Computed values

Compound, Symmetry, System, Method, Remark, Result, experimental value
AuIn2Sn2, C2/m, "(001) surface, 6.4 Å film", WC, -, calculated VBM–CBM gap 0.00 eV, -
BaHg₃Sr₂, P3̄m1, -, GGA-PBEsol, -, calculated VBM–CBM gap 0.00 eV, -
CoFe (010) surface, Cmmm, 10.0 Å film, GGA-PBEsol, -, mean density of states in a window of roughly ±0.2 eV centred on EF 0.947 states/eV per atom; spin polarization P close to the Fermi level -64.32 %; largest local spin magnetic moment μ_spin 2.768 Bohr magnetons, -
HfRh3, Pm-3m, "Ta substituting for Hf, 1 in 8", r²SCAN, -, a-axis length 3.909 Å; average of the 12 shortest interatomic distances from the doping site 2.733 Å; change in cell volume per atom -0.535 %, -
Ca₂GeHfO₆, Fm3̄m, -, GGA-PBEsol, -, "ν_VRH 0.301; speed of sound (longitudinal, polycrystalline) 7.105 km s⁻¹; polycrystalline transverse sound velocity 3.791 km s⁻¹; ΘD (elastic) 554.2 K", -
Al₄As₃P, Pmm2, "S atom occupying a P lattice site (S_P), under -2.4% of biaxial strain in the (001) plane, 1 in 4", GGA-PBEsol, doubtful, net spin magnetization integrated over the cell 0.122 Bohr magnetons; largest local spin magnetic moment μ_spin 0.002 Bohr magnetons, -
Ag₂K₂Te₄Ti, P4₂/mcm, -, HSE, -, calculated VBM–CBM gap 1.45 eV, -
CGe₃Si₆, Cm, -, GGA-PBEsol, doubtful: the cell and its end members may not have kept one structure, ΔH_mix relative to Ge₂Si₃ (Cm) and C₂Si₃ (Cm) 44.86 meV per atom, -
CHf₅N₃P, Cm, -, LAK, -, mean density of states in a window of roughly ±0.4 eV centred on EF 0.283 states/eV per atom, -
GeO₆Si₂, C2, "neutral vacant O site (Va_O) (site 3 of 3), 36-atom cell", GGA-PBE, -, calculated largest spacing between adjacent energy levels near the Fermi level 4.124 eV; calculated HOMO-LUMO energy gap ΔEHL 4.124 eV, -
Ag₆Cu₈NiPt, Pm, -, GGA-PBEsol, -, mean density of states in a window of roughly ±0.4 eV centred on EF 0.395 states/eV per atom; ΔH_mix relative to PtAg₃Cu₄ (R3m) and NiAg₃Cu₄ (R3m) -8.013 meV per atom, -
Ag₂PdSn, P2₁/m, -, SevenNet-l3i5 (machine-learned potential), -, "G_Hill 14.88 GPa; E_VRH 42.30 GPa; ν_VRH 0.421; speed of sound (longitudinal, polycrystalline) 3.308 km s⁻¹; polycrystalline transverse sound velocity 1.221 km s⁻¹; ΘD (elastic) 156.5 K", -
Ag₅CdSn₂, Pmm2, "Hg atom occupying a Cd lattice site (Hg_Cd), 1 in 4", GGA-PBEsol, -, a-axis length 4.738 Å; lattice constant b 6.064 Å; lattice parameter c 5.240 Å; average of the 12 shortest interatomic distances from the doping site 3.025 Å; change in cell volume per atom 0.238 %, -
HfN₂Zr, C2/m, -, GGA-PBE, without LO-TO splitting, ω_max(Γ) 628 cm-1, -
As₂GaLiNa₂, Cmce, "Sn atom occupying an As lattice site (Sn_As) (site 1 of 2), 1 in 8", PET-OMat-S (machine-learned potential), -, substitution energy E_sub 1.48 eV, -
SSeSn, Imma, "neutral S-on-Se antisite defect (S_Se), 24-atom cell", r²SCAN, -, calculated largest spacing between adjacent energy levels near the Fermi level 0.783 eV; calculated HOMO-LUMO energy gap ΔEHL 0.783 eV, "SSeSn (alloy, P-3m1): band gap 1.59 eV (nanostructure, diffuse reflectance)"
yttrium monotelluride (112̄0) surface, P6₃/mmc, 8.5 Å film, GGA-PBE, -, electron work function 3.15 eV, -
sphalerite-type cadmium selenide, -, -, DFT-LDA, -, G_Hill 16.50 GPa; E_VRH 45.08 GPa; stiffness matrix element C11 68.96 GPa; stiffness matrix element C12 49.74 GPa; stiffness matrix element C44 23.70 GPa, "CdSe (F-43m): Young's modulus 53 GPa (film, on GaSb (211)B substrate, nanoindentation); CdSe (P63mc): shear modulus 15 GPa (polycrystal, 298 K)"
B2NP, R3m, "(11-20) surface, 8.7 Å film", HSEsol, -, E_vac − E_CBM 4.21 eV, -
FePbPdSn₃, C2, -, GGA-PBEsol, -, density ρ 9.991 g/cm³; average nearest-neighbor distance 2.802 Å; a-axis length 5.619 Å; lattice constant b 9.182 Å; lattice parameter c 5.442 Å; angle between the a and c axes of the conventional cell 120.8 °, -
HfN₂Ta, P6̄m2, "neutral vacant Ta site (Va_Ta), 36-atom cell", GGA-PBE, -, average outward breathing displacement of the defect's nearest neighbours 0.110 Å; maximum host-atom displacement 0.130 Å, -
AuInTe₂, P3m1, "Cd atom occupying an In lattice site (Cd_In), 1 in 9", GGA-PBEsol, -, mean density of states in a window of roughly ±0.4 eV centred on EF 0.191 states/eV per atom, -
LiCuH2, I-42d, "(110) surface, 9.0 Å film", HSE, -, VBM depth below vacuum 5.08 eV, -
Ge₂PdPt (010) surface, P2₁/m, 7.3 Å film, GGA-PBEsol, -, average nearest-neighbor distance 2.461 Å; slab thickness d between the centres of the outermost atoms 5.566 Å; min. internuclear distance 2.425 Å, -